PBEsol+D3 gives AuGaTe2 (I-42d, No. 122) a volume of 29.5 Å³ per atom.

r²SCAN predicts that Ca4P2ClI (R-3m, No. 166) has a hole mass (harmonic mean over directions) of 0.772 m_e.

GGA-PBEsol predicts that ordered Mo0.75W0.25O3 (Cm, No. 8) (pressurized to 2 GPa) (remark: doubtful) has a mean electronic relative permittivity of 5.992 and a long-wavelength refractive index (mean over directions) of 2.448.

PET-OMAD-S (machine-learned potential) predicts that Cd3HgSTe3 (Pm, No. 6) has a formation energy of -0.34 eV per atom.

GGA-PBEsol gives Cd6Zn2Se5Te3 (P3m1, No. 156) an elastic constant C44 of 13.20 GPa, a Poisson's ratio (Hill average) of 0.356, a longitudinal speed of sound in a polycrystal of 3.492 km/s, a transverse speed of sound in a polycrystal of 1.653 km/s and an elastic Debye temperature of 180.6 K.

Experiment gives GaP (P63mc) a band gap of 2.19 eV (nanostructure, film, 10 K, photoluminescence excitation). r2SCAN+D3(BJ)-ATM gives 2H-gallium phosphide a calculated smallest direct gap of 1.768 eV.

r²SCAN gives Cu2NiCo (P4/mmm, No. 123) a density of states within about 0.4 eV of the Fermi level of 0.806 states/eV per atom, a spin polarisation near the Fermi level of -65.40 %, a highest zone-centre vibration of the computed cell of 286.0 cm⁻¹ and a largest spin moment on one atom of 2.086 μB.

r²SCAN predicts that Pb5CdS6 (C2/m, No. 12) has a lowest optical phonon at the zone centre (negative if imaginary) of 37.44 cm⁻¹.

HSE gives ZrCo2P2 (P-3m1) a formation energy of -0.76 eV per atom.

GGA-PBEsol gives Ti3Zn2Al (P4/mmm) a density of states within about 0.2 eV of the Fermi level of 0.985 states/eV per atom, a shear modulus (Hill average) of 55.98 GPa, a Young's modulus (Hill average) of 145.6 GPa, an elastic constant C11 of 152.1 GPa, an elastic constant C12 of 106.4 GPa and an elastic constant C13 of 102.3 GPa.

GGA-PBEsol predicts that CsGeAs (P3m1, No. 156) (remark: doubtful) has a static dielectric constant of 19.4.

r2SCAN-L gives TiNb2Ga (P4/mmm) a density of states within about 0.2 eV of the Fermi level of 0.993 states/eV per atom.